DFT results

Formula	Space group	Case	measured	Theory	Remark	Result
Co₅Rh	Pmm2, orthorhombic	lattice fixed to that of Ru₅Rh	-	DFT-r2SCAN	-	net magnetization 1.79 μ_B/atom
Mo₃ReS₈	Imm2, orthorhombic	biaxially strained by +1.5% in the (010) plane	-	rSCAN	-	electronic DOS in a window of about ±0.4 eV centered on the Fermi energy 0.243 states/eV per atom
RbYAl₈	C2/m, monoclinic	-	-	DFT-PBE	-	electronic DOS in a window of about ±0.2 eV centered on the Fermi energy 0.262 states/eV per atom
In₆Se₇	P2₁/m, monoclinic	biaxially strained by -0.75% in the (100) plane	unstrained In6Se7 (P21/m): band gap 0.73 eV (300 K, microtransmittance)	DFT-PBE	-	calculated VBM–CBM gap 0.00 eV
GaAl₂B₃N₆	Cm, monoclinic	uniaxial strain ∥ [010]: +1.5%	-	vdW-DF-C09	-	effective mass of electrons 0.56 m0
CaC2-type barium peroxide	-	-	volume 16.52 Å³/atom (diffraction)	DFT-PBE	-	average volume per atom 16.9 A^3/atom
SrPbRu₂O₆	Amm2, orthorhombic	biaxially strained by +2.4% in the (001) plane	-	DFT-PBEsol	-	electronic DOS in a window of about ±0.2 eV centered on the Fermi energy 0.535 states/eV per atom; E(ε) − E(0) 13.38 meV/atom; half-trace of the in-plane stress tensor (compression negative) 7.644 GPa
GaAlN2	Cm	Cm order with 44% unlike pairs	-	DFT-r2SCAN	doubtful: it includes the strain energy of another functional's geometry	ΔE relative to the Cm ordered structure (56% unlike pairs) 2.837 meV/atom